ZrBeB in P6₃/mmc / r2SCAN / magnetization M: 0.00 μB per atom
Sc₃MgO in Pm3̄m / r2SCAN+rVV10 / bulk modulus B0: 92 GPa
BaHf(BO₃)₂ in R3̄c / r2SCAN / ΔEf: -3.21 eV per atom
distorted infinite-layer CaFeO₂ / r2SCAN / magnetization M: 0.00 μB per atom
Ga₁₀Si₂O₁₉ in Pm / r2SCAN / calculated E_gap: 3.34 eV
Ca₃NbV₁₂O₃₂ in C2/m / r2SCAN+U / ΔEf: -2.60 eV per atom
tetragonal GeS₂ in I4̄2d, start: r²SCAN / G0W0 from r2SCAN / lowest direct r2SCAN+G0W0 bandgap: 4.27 eV / lowest direct bandgap relative to the fundamental bandgap (one-shot GW from r2SCAN): 0.18 eV
SrCaLaBiO₆ in Pc, (010) facet / r2SCAN / γ_surf: 1.07 J m-2
CuIn3P2S2 in P-4m2 / HSE06 / calculated E_gap: 1.06 eV
Fe₂Co₅Ge in Pbam / r2SCAN / lowest E_f (antisite pair): -0.05 eV
Li3LuP2 in P-3m1 / r2SCAN+rVV10 / calculated E_gap: 0.50 eV
CoIr₈ in I4/mmm, dilute solid solution of vanadium / r2SCAN / ΔH_sol(V): -1.97 eV / vanadium solution energy E_sol at saturation: 0.24 eV / volume change per V solute atom: 1.5 Å3
V₅SiC₂ in I4/mcm, (102) facet / r2SCAN / γ_surf: 2.98 J m-2
AgHg₂GaS₄ in I4̄2m / r2SCAN / magnetization M: 0.00 μB per atom
Ni₂GeO₄ in Fd3̄m, start: r²SCAN / G0W0 from r2SCAN / G₀W₀(r²SCAN) bandgap: 3.65 eV / smallest direct QP gap between same-spin bands from single-shot GW on r2SCAN: 3.65 eV / spin splitting of the conduction band edge (r2SCAN+G0W0): 0.00 eV / VBM spin splitting from G0W0 with an r2SCAN starting point: 0.00 eV
CaGa₄O₇ in C2/c / r2SCAN+rVV10 / m*_DOS,e: 0.37 m_e / hole DOS mass: 6.20 m_e / minimum energy separation to the next conduction band for states near the CBM: 2.76 eV / effective electron mass mn* in the direction of lowest mass: 0.36 m_e / effective electron mass mn* in the direction of largest mass: 0.39 m_e / abs(Ec↑ − Ec↓): 0.00 eV
KMo₃Te₃ in P6₃/m / r2SCAN+rVV10 / D_calc: 6.39 g cm⁻³ / energy relative to competing phases: -78 meV atom⁻¹ / cohesive energy: 4.35 eV per atom
GdOF in R3̄m / HSE06 / calculated smallest direct band-gap energy Eg,dir: 6.38 eV
Bi₂GeTe₄ in R3̄m / r2SCAN / D_calc: 7.06 g cm⁻³ / energy relative to competing phases: 35 meV atom⁻¹ / cohesive energy: 2.69 eV per atom; vs expt.: density = 7.512 g/cm³ (trigonal, calculated from X-ray cell)
SrZn₅ in Pnma / r2SCAN / volume: 18.7 Å³ per atom; vs expt.: volume = 19.59 Å³/atom (diffraction)
SrAl2O4 in P21/c, (110) surface / r2SCAN / γ_surf: 1.46 J m-2
Fe₅Ni₆Si in C2/m / r2SCAN / magnetization M: 1.50 μB per atom
LiTmCu4 in F-43m, (110) surface / r2SCAN / r2SCAN molecular adsorption energy of H₂O: -1.00 eV
Ti₆ON₂ in P4₂/mnm, (001) facet / r2SCAN / γ_surf: 2.55 J m-2